Simulation summary

formula	space group	system	method	remark	result	experiment
Zn4GeSiO8	I-4	-	GGA-PBEsol	-	formation energy -1.8 eV/atom	-
GeSi3C3Sn	Cm	+3% uniaxial strain along [100], other dimensions held	GGA-PBEsol	-	energy relative to the unstrained cell 10.92 meV/atom; uniaxial stress, positive in tension 8.366 GPa	-
TiGeC2	P63mc	+1.6% biaxial strain in the (0001) plane	DFT-LDA	-	lattice constant a 3.284 Å; lattice constant c 10.67 Å; density 4.817 g/cm³; mean distance to the nearest neighbour 1.999 Å; shortest distance from C to its first shell of neighbours 1.993 Å; longest distance from C to its first shell of neighbours 2.037 Å	-
Na2CdSiO4	C222_1	-	LAK	-	calculated band gap 3.0 eV	-
alpha-Zr	P63/mmc	+2% uniaxial strain along [11-20], other dimensions held	EAM (force field)	without LO-TO splitting	highest zone-center phonon frequency 180 cm-1	-
Pb3SnF10	Pmmm	-	DFT-LDA	-	mean electron effective mass 1.42 m_e	-
GeSi3	Pmn2_1	(001) plane strained biaxially by +1.5%	GFN1-xTB (tight binding)	-	calculated smallest direct gap 0.285 eV	-
tetragonal caesium superoxide	-	biaxially strained by -3.6% in the (001) plane, cell otherwise fixed	r²SCAN	without LO-TO splitting	highest zone-center phonon frequency 1192 cm-1	unstrained CsO2 (I4/mmm): highest zone-centre phonon 1136 cm⁻¹ (single crystal, Raman)
GeSi6	R3m	(0001) plane strained biaxially by +1%	GGA-PBEsol	-	mean electron effective mass 0.27 m_e	-
face-centered cubic gold	-	-	RPBE	-	volume 19 Å³/atom	volume 16.96 Å³/atom (diffraction)
rock-salt BaS	Fm-3m	-	GGA-PBEsol	-	bulk modulus 47 GPa	bulk modulus 55.1 GPa (high-pressure X-ray diffraction)
WMo6C7	Cm	biaxially strained by +2% in the (100) plane, cell otherwise fixed	revPBE	-	density of states within about 0.4 eV of the Fermi level 0.237 states/eV per atom	-
Cu3PSb	Pmm2	-	r²SCAN	doubtful	density of states within about 0.2 eV of the Fermi level 0.331 states/eV per atom	-
PbAl2HfO6	P4/mmm	-	MACE-MPA-0 (machine-learned potential)	-	volume 11 Å³/atom	-
Hg2AsI	R3m	-	GGA-PBEsol	-	volume 33 Å³/atom	-
Pb2TiSnO6	Pmm2	under uniaxial strain of +1% in the [100] direction, other dimensions fixed	GGA-PBE	-	hole mass (harmonic mean over directions) 0.633 m_e; energy relative to the unstrained cell 0.865 meV/atom; uniaxial stress, positive in tension 1.990 GPa	-
ZrHf2TiSi4	Pmm2	-	GGA-PBE	doubtful: the k-mesh, or the interpolation on it, may be too coarse	density of states within about 0.2 eV of the Fermi level 0.443 states/eV per atom	-
Pd3IrPt2Ge3	Pm	(010) plane strained biaxially by -3%	GGA-PBEsol	doubtful	energy relative to the unstrained cell 17.28 meV/atom	-
δ′-NbN	P63/mmc	-	GGA-PBEsol	without LO-TO splitting	highest zone-center phonon frequency 567 cm-1	-
TiSSe	-	freestanding sheet, both in-plane lattice constants changed by +2%	GGA-PBEsol	-	work function 5.5 eV	-
Tl2Hf2MnF14	C2/m	-	PBE+U	-	largest spin moment on one atom 4.690 μB	-
face-centered cubic metallic silver	-	-	WC	-	density of states within about 0.2 eV of the Fermi level 0.264 states/eV per atom; mean Fermi velocity 14.18 10⁵ m/s; shear modulus (Hill average) 34.77 GPa; Young's modulus (Hill average) 95.16 GPa; elastic constant C11 145.3 GPa; elastic constant C12 108.3 GPa	shear modulus 30.3 GPa (fcc), Young's modulus 75.8 GPa (fcc), C11 122 GPa (cubic, single crystal, 298 K, adiabatic), C12 93.7 GPa (single crystal, 298 K)
Ba2ZrSnO6	Fm-3m	-	optB88-vdW	-	calculated smallest direct gap 4.094 eV	BaZr0.5Sn0.5O3 (alloy, Pm-3m): band gap 4.2 eV (UV-vis diffuse reflectance at room temperature)
LaSi2	P6/mmm	-	PW91	-	volume 22 Å³/atom	-
KNbO2S	P4mm	-	GGA-PBE	-	formation energy -2.0 eV/atom	-
ilmenite lithium metaniobate	-	-	GGA-PBE	-	volume 11 Å³/atom	volume 11.26 Å³/atom (diffraction)
NaTaN2	R-3m	-	r²SCAN	-	volume 14 Å³/atom	-
CoIrPt2CuAl5	Pm	lattice parameters set to CoIrNi2CuAl5 values	GGA-PBEsol	-	mean distance to the nearest neighbour 2.468 Å; mean distance from the Pt site to its 8 nearest neighbours 2.562 Å	-
Zn3Ga2O6	R3m	-	GGA-PBE	-	lowest optical phonon at the zone centre (negative if imaginary) 56.44 cm⁻¹	-
HfZr2Ta3N6	Pmm2	-	r²SCAN	doubtful: it includes the strain energy of another functional's geometry	formation energy -1.4 eV/atom	-
In2Ga2SSe3	P3m1	-	PBE+D3(BJ)	-	elastic constant C13 11.89 GPa; elastic constant C33 35.34 GPa; elastic constant C44 10.30 GPa	-
BAl3As3Sb	Ima2	-	SevenNet-0 (machine-learned potential)	-	elastic Debye temperature 311.8 K	-